Calculated properties

Fe2Co3 (P3m1) by GGA-PBEsol => maximum local spin moment 2.454 Bohr magnetons
CrAs2 (Pnnm), spins up-up-down-down by r²SCAN => maximum local spin moment 1.922 Bohr magnetons, relative energy (ferromagnetic start = 0) 45.10 meV per Cr atom
cubic LaCoO3 (Pm-3m) by HLE17 (remark: doubtful) => maximum local spin moment 1.595 Bohr magnetons
orthorhombic perovskite VScO3, ε_[010] = +0.5%, uniaxial by GGA-PBEsol => maximum local spin moment 1.507 Bohr magnetons, strain energy Es 0.152 meV/atom, axial stress under uniaxial loading (tensile positive) 0.849 GPa
monoclinic iron bismuth fluoride (FeBi2F8) (C2/m), +1.5% isotropic strain within the (001) plane by r²SCAN => maximum local spin moment 3.539 Bohr magnetons, strain energy Es 2.144 meV/atom, average in-plane normal stress (+ tensile, − compressive) 1.583 GPa
rhombohedral lead chromium fluoride (PbCrF6) (R-3) by HSE => maximum local spin moment 1.971 Bohr magnetons
Mn3MoO6 (R-3) by r²SCAN => maximum local spin moment 4.409 Bohr magnetons, median optical transition energy E_med 0.986 eV
trigonal CoAs2O6 (P-31m) by WC => maximum local spin moment 2.560 Bohr magnetons [measured: ordered moment 2.66 μB (for Co, low-temperature neutron powder diffraction)]
triclinic C12H36Cl12O6S6Tc3 (P-1), 3 GPa by vdW-DF-cx => maximum local spin moment 2.150 Bohr magnetons
trigonal NiLaO6Br (P312), parallel spins by PBEsol+SOC => maximum local spin moment 1.446 Bohr magnetons, magnitude of the largest atomic orbital magnetic moment 0.091 Bohr magnetons
La2CoCuO6 (R-3) by HSE => maximum local spin moment 0.942 Bohr magnetons
Zr2Ti2CrN5 (Cm), spins 120° spiral by GGA-PBEsol => maximum local spin moment 1.845 Bohr magnetons, relative energy (ferromagnetic start = 0) 129.8 meV per Cr atom, density of states within about 0.4 eV of the Fermi energy 0.421 states/eV per atom
MnCr2SiSe6 (R3), +1% biaxial strain in the (0001) plane by r²SCAN => maximum local spin moment 4.417 Bohr magnetons, strain energy Es 1.837 meV/atom, average in-plane normal stress (+ tensile, − compressive) 1.404 GPa
tetragonal MnAg2GeS4 (I-4), ↑↑↓ by OFR2 => maximum local spin moment 4.163 Bohr magnetons, energy relative to the ferromagnetically initialized state -12.32 meV per Mn atom
tetragonal Zn2MnBa2As2O2 (I4/mmm), AFM stacking of FM (110) layers by HSE => maximum local spin moment 4.442 Bohr magnetons